MgSnF6 (Fm-3m) by r2SCAN (remark: without LO-TO splitting) -> top optical phonon 661 cm⁻¹
Cd2HgZnS4 (Pmm2) by r2SCAN0+SOC -> volume 23.6 Å³ per atom
Ti2ZnSi (P4/mmm) by rMS-RPBEl -> energy of formation -0.39 eV per atom
K5AuBi2 (R-3m) by PBEsol (remark: without LO-TO splitting) -> top optical phonon 146 cm⁻¹
Ba2Zn3 (R-3m), on the lattice of Ba2Au3 by r2SCAN+SOC -> density of states within about 0.2 eV of the Fermi level 1.046 states/eV per atom
Sn2PbZnSeTe3 (Amm2) by B1WC (remark: doubtful: it includes the strain energy of another functional's geometry) -> energy of mixing from Pb3ZnSeTe3 and Sn3ZnSeTe3 in the Amm2 structure 0.544 meV/atom
Na3Sr2CaAsSb2 (Amm2) by r2SCAN+SOC -> mean electron mass 0.26 electron masses
CdZn7S6Se2 (P3m1) by r2SCAN -> hole mass (harmonic mean over directions) 0.444 m_e
GaAl2N3 (I4/mmm), -2.4% biaxial strain in the (001) plane by r2SCAN -> energy relative to the unstrained cell 16.10 meV/atom, mean in-plane stress, positive in tension -12.96 GPa
AgSn2 (Fm-3m), +1.6% biaxial strain in the (111) plane by PET-OMAD-S (machine-learned potential) (remark: without LO-TO splitting) -> top optical phonon 128 cm⁻¹
La6TeS12 (R-3) by PBEsol -> density 4.482 g/cm³, mean distance to the nearest neighbour 2.722 Å, lattice constant a 12.09 Å, lattice constant c 11.81 Å, mean distance from the La site to its 7 nearest neighbours 2.905 Å
PdCoO2 delafossite, +2.4% shear strain between [11-20] and [1-100] by LDA -> density of states within about 0.2 eV of the Fermi level 0.256 states/eV per atom, mean Fermi velocity 3.463 10⁵ m/s
Cs6Au2I3Br (C2) by r2SCAN (remark: doubtful) -> hole mass (harmonic mean over directions) 2.188 m_e
NO2 (P-1), at 8 GPa by SevenNet-l3i5+D3(BJ) (machine-learned potential) -> lowest optical phonon at the zone centre (negative if imaginary) 142.4 cm⁻¹
HfWTiN3 (P-3m1), on the lattice of HfZrTiN3 by HSE06 -> density of states within about 0.4 eV of the Fermi level 0.402 states/eV per atom
V4Mo (R-3m), at 8 GPa by PET-OMAD-S (machine-learned potential) -> lowest optical phonon at the zone centre (negative if imaginary) 182.0 cm⁻¹
Ge5Si3 (R3m), +1.2% uniaxial strain along [11-20] by PET-OMAD-S (machine-learned potential) -> energy relative to the unstrained cell 1.037 meV/atom, uniaxial stress, positive in tension 1.311 GPa
AlB2PAs2 (Imm2) by HSE06 -> computed smallest direct gap 2.096 eV
MgS (Pmmn) by PBEsol -> volume 24.3 Å³ per atom [expt.: MgS (Fm-3m): volume = 17.61 Å³/atom (diffraction)]
RuNiCuAl2 (I4mm), -1.2% uniaxial strain along [110] by LAK -> density of states within about 0.2 eV of the Fermi level 0.414 states/eV per atom
Zr4PdAu (I422), on the lattice of Zr4PdCu by PBEsol -> lowest optical phonon at the zone centre (negative if imaginary) 99.50 cm⁻¹
Sn2PbSi (I-42d) by MACE-MPA-0 (machine-learned potential) (remark: without LO-TO splitting) -> top optical phonon 243 cm⁻¹
Sc3Tl2InS6 (C2/m) by r2SCAN -> lowest optical phonon at the zone centre (negative if imaginary) -42.09 cm⁻¹
PtInSi (F-43m) by PBEsol -> volume 19.0 Å³ per atom
BeZn2Te3 (P3m1) by PBEsol -> energy of formation -0.36 eV per atom
hexagonal GaP, +0.75% biaxial strain in the (10-10) plane by r2SCAN+D3(BJ)-ATM -> energy relative to the unstrained cell 1.398 meV/atom, mean in-plane stress, positive in tension 1.473 GPa
InGa2BAs4 (R3m), -1.6% biaxial strain in the (0001) plane by PBEsol -> volume 21.1 Å³ per atom
Y2S2Se (Immm) by PBEsol -> bulk modulus 54 GPa
BAl3Sb4 (R3m) by r2SCAN -> lowest optical phonon at the zone centre (negative if imaginary) 44.29 cm⁻¹
Sn5C3 (R3m) by PET-OMAD-S (machine-learned potential) -> volume 19.9 Å³ per atom
33R-SiC, +1% biaxial strain in the (11-20) plane by PBEsol -> lattice constant a 3.099 Å, lattice constant c 83.92 Å, density 3.168 g/cm³, mean distance to the nearest neighbour 1.891 Å, shortest distance from C to its first shell of neighbours 1.890 Å, longest distance from C to its first shell of neighbours 1.910 Å [expt.: unstrained SiC (33R, R3m): a = 3.08, c = 83.1 Å; unstrained SiC (6H, P63mc): density = 3.211 g/cm³ (293 K)]
Ag2Ga2S3Te (P3m1), at 1 GPa by HSE06+D3(BJ) -> computed band gap 0.00 eV